First-principles data

ZrTiS2Se2 (space group P-3m1)
functional: PBE+D3(BJ)
mean atomic volume: 21.1 Å³/atom

TaMoO4, sheet, +1.5% biaxial strain in its plane
functional: LDA+U
work function Φ: 7.64 eV

CsCl-type AuLu, -3% biaxial strain parallel to (111), zero out-of-plane strain
functional: PET-OMat-S (machine-learned potential)
energy relative to the unstrained structure: 28.49 meV/atom
mean biaxial stress (tension positive): -7.512 GPa

rutile ruthenium oxide
functional: SevenNet-0 (machine-learned potential)
mean atomic volume: 10.8 Å³/atom
expt.: volume 10.46 Å³/atom (diffraction)

C2MoSi (space group P3m1, no. 156), +2% (10-10) biaxial strain
functional: GGA-PBEsol
average Fermi velocity: 3.605 10⁵ m/s
energy relative to the unstrained structure: 12.45 meV/atom
mean biaxial stress (tension positive): 8.533 GPa

PtPdNi2Ge4 (space group Pm), +2.25% biaxial strain in the (001) plane
functional: GGA-PBEsol
cell parameter a: 5.643 Å
lattice constant b: 3.645 Å
unit cell dimension c: 5.801 Å
mass density: 9.870 g/cm3
⟨d_NN⟩: 2.422 Å
shortest bond length from Pt to its first coordination sphere: 2.421 Å

MoSe4W (space group P-6m2, no. 187), +1.5% (0001) biaxial strain
functional: GLLB-SC
calculated E_g^dir: 1.474 eV
expt.: unstrained MoSe4W (alloy, P63/mmc): smallest direct gap 1.6 eV (80 K, reflectance)

B2 cobalt aluminide
functional: r²SCAN
mean atomic volume: 11.2 Å³/atom

N2TiZr (space group P-6m2, no. 187)
functional: GGA-PBE
mean atomic volume: 10.9 Å³/atom

GaAl2PAs2 (space group P3m1)
functional: GGA-PBEsol
mean atomic volume: 22.0 Å³/atom

HfSn3O8 (space group Fmm2), at 3 GPa
functional: SevenNet-0+D3(BJ) (machine-learned potential)
mean atomic volume: 28.6 Å³/atom

Mg2O4Zr (space group Imma, no. 74), uniaxial strain ∥ [010]: +2%
functional: GGA-PBE
CBM effective mass: 1.29 mₑ

sapphire (aluminium oxide), at a pressure of 15 GPa
functional: MACE-MPA-0+D3(BJ) (machine-learned potential)
mean atomic volume: 8.1 Å³/atom
expt.: Al2O3 (R-3c) at ambient pressure: volume 8.47 Å³/atom (diffraction)

AsIn2P (space group P-4m2, no. 115), -0.8% (110) biaxial strain
functional: GFN1-xTB (tight binding)
energy relative to the unstrained structure: 0.644 meV/atom
mean biaxial stress (tension positive): -0.480 GPa

Co4Fe3Pt (space group P4/mmm, no. 123)
functional: GGA-PBEsol
mass density: 10.85 g/cm3
⟨d_NN⟩: 2.413 Å
cell parameter a: 5.717 Å
unit cell dimension c: 2.803 Å
average Co-site bond length (12 nearest neighbors): 2.557 Å

Ga2InP3 (space group P3m1, no. 156)
functional: PBEsol+D3(BJ)
remark: doubtful: it includes the strain energy of another functional's geometry
formation enthalpy: -0.25 eV per atom